Crystal & Symmetry & Case & Functional & Remark & Result & observed \\
\hline
Li$_{2}$PtAl & No. 216 & - & HSE03 & doubtful & electronic DOS in a window of about ±0.4 eV centered on the Fermi energy 0.322 states/eV per atom & - \\
wurtzite-stannite Cu2ZnGeS4 & Pmn21 & Cd substituting for Cu, 1 in 8 & hybrid DFT (HSE06) & - & computed largest gap near E$_{F}$ 1.418 eV; computed highest occupied to lowest unoccupied eigenvalue gap 0.000 eV & undoped Cu2ZnGeS4 (Pmn21): band gap 2.02 eV (300 K, polarized absorption) \\
BaMgAuZn & No. 160 & neutral magnesium monovacancy (VMg), 32-atom cell, from the pure elements & DFT (PBEsol) & - & E$_{form}$ 1.1 eV & - \\
TaCu(110) surface & No. 129 & 7.9 Å film & hybrid DFT (HSE06) & - & computed band-gap energy 0.0 eV & - \\